First-principles data

* (110)-oriented D03 Fe₃Ge surface, 4.0 Å thick film: DFT (r2SCAN) density of states within about 0.2 eV of the Fermi energy 0.875 states/eV per atom, DOS spin polarization near EF -55.61 %, largest atomic spin magnetic moment 3.002 μ_B
* MgCdZn₆S₈ in #111: GW (G0W0 from r2SCAN) theoretical largest spacing between adjacent energy levels near the Fermi level 3.508 eV, theoretical energy of the lowest unoccupied state relative to the highest occupied state 3.508 eV
* MoMnAs in #216: DFT (PBEsol) speed of sound (longitudinal, polycrystalline) 6.317 km/s, isotropic aggregate VS 3.249 km/s, Debye temperature (elastic) 444.4 K
* Ti₂AlC MAX phase, tin-for-titanium substitution, substituted fraction x = 1/16: BEEF-vdW energy of substitution 3.57 eV
* Cu₂HfSe₂S in #11: DFT (PBEsol) enthalpy of formation -0.79 eV atom⁻¹
* TiFe₂Al in #123, neutral iron-site vacancy, 32 atoms/cell: DFT (r2SCAN) (remark: doubtful: the cells may be in different spin or electronic states, so their differences needn't come from the stated change) density of states within about 0.4 eV of the Fermi energy 0.589 states/eV per atom, DOS spin polarization near EF -38.76 %, net spin magnetization integrated over the cell 10.5 μ_B, largest atomic spin magnetic moment 2.084 μ_B
* Mn5Si3-type Y₅Si₃: rMS-RPBEl density of states within about 0.4 eV of the Fermi energy 0.586 states/eV per atom
* La5YAs6 in C2/m, (010) surface, 12.8 Å film: hybrid DFT (HSE06) theoretical minimum vertical band gap 0.539 eV
* MgPt2Zn2Ga2 in R-3m, (11-20) surface, 10.8 Å film: DFT (PBEsol) surface energy σ 1.21 J/m2
* Cs2RuCl2Br4 in I4/mmm: hybrid DFT (HSE06) largest atomic spin magnetic moment 1.455 μ_B
* CaMg5Cu2 in Immm: HSEsol density of states within about 0.2 eV of the Fermi energy 0.399 states/eV per atom
* Pu₄O₄I₃Cl in #107: hybrid DFT (HSE06) (remark: doubtful: it includes the strain energy of another functional's geometry) formation energy referenced to the P4/nmm phases of PuOCl and PuOI 38.92 meV/atom
* Mg₃ScZn₈ in #156, neutral scandium antisite on the zinc site (site 4 of 4), 36-site supercell, all Δμ = 0 relative to the elemental phases: hybrid DFT (HSE06) (remark: doubtful: it includes the strain energy of another functional's geometry) formation enthalpy 0.77 eV
* LiAuHg₄In₂S₈ in #6: DFT (r2SCAN) V/N 24.9 Å³ per atom
* (010)-oriented La₄GeP₂ surface in #63, 13.7 Å thick film: DFT (PBEsol) E_vac − EF 2.79 eV
* Ti₆AuGa₅ in #71: DFT (PBEsol) enthalpy of formation -0.53 eV atom⁻¹
* Ti2V2C3N in R-3m, (11-20) surface, 4.4 Å film: PBEsol+DMFT theoretical band gap Eg 0.00 eV
* La₂YGaN in #123, neutral lanthanum-site vacancy, 30 atoms/cell: LAK density of states within about 0.4 eV of the Fermi energy 0.489 states/eV per atom
* Rb₂Cu₂TiS₄ in #132, vanadium-for-titanium substitution, substituted fraction x = 1/4: DFT (PBEsol) net spin magnetization integrated over the cell 1 μ_B, largest atomic spin magnetic moment 0.817 μ_B
* (010)-oriented Pd₃Ag₂Sn surface in #65, 6.1 Å thick film: MGGAC E_vac − EF 4.37 eV
* Cu2HgSiS4 in I-42m: PET-OMAD-S (machine-learned potential) C44 36.55 GPa, maximum zone-centre vibrational frequency of the computational cell 502.5 1/cm, νH 0.347, speed of sound (longitudinal, polycrystalline) 4.689 km/s, isotropic aggregate VS 2.271 km/s, Debye temperature (elastic) 286.0 K
* ScSb₅Se₆Te₃, arsenic-for-tellurium substitution (site 3 of 3) in a sheet, substituted fraction x = 1/9: DFT (r2SCAN) theoretical largest spacing between adjacent energy levels near the Fermi level 1.056 eV, theoretical energy of the lowest unoccupied state relative to the highest occupied state 0.000 eV
* Ba2IrPtGe in P4/nmm: DFT (PBEsol) density of states within about 0.4 eV of the Fermi energy 0.390 states/eV per atom, modulus of rigidity (Hill average) 20.24 GPa, E_VRH 54.02 GPa, C11 108.8 GPa, C12 51.09 GPa, C13 31.65 GPa
* InBi₄Te₇ in #164, tungsten-for-bismuth substitution (site 1 of 2), with 25% tungsten: HSE06+D3(BJ) density of states within about 0.4 eV of the Fermi energy 0.304 states/eV per atom
* (100)-oriented In₄GeS₃ surface in #59, 8.3 Å thick film: DFT (r2SCAN) density of states within about 0.2 eV of the Fermi energy 0.395 states/eV per atom
* (100)-oriented Cu₈P surface in #139, 15.1 Å thick film: DFT (r2SCAN) E_vac − EF 4.29 eV
* NbVMo6 in P4/mmm, Re substituting for Mo (site 2 of 3), 1 in 24: vdW-DF-cx (remark: doubtful: it includes the strain energy of another functional's geometry) energy of substitution -0.21 eV
* Ti₆Ir₇Al₁₆ in #225: r2SCAN+D3(BJ)-ATM+SOC enthalpy of formation -0.84 eV atom⁻¹
* orthorhombic gersdorffite (NiAsS): DFT (r2SCAN) V/N 15.2 Å³ per atom; vs experiment: NiAsS (P213): volume = 15.34 Å³/atom (diffraction)
* (010)-oriented In₂PAs surface in #31, 17.0 Å thick film: hybrid DFT (HSE06) surface energy σ 0.54 J/m2
* PtPd₈Zn₂ in #12: SevenNet-0 (machine-learned potential) (remark: without LO-TO splitting) maximum zone-center phonon frequency (no LO-TO splitting) 168 1/cm
* La₂Pt₃PdSn₂ in #156: DFT (PBEsol) lowest optical phonon frequency at Γ (imaginary shown as negative) 54.31 1/cm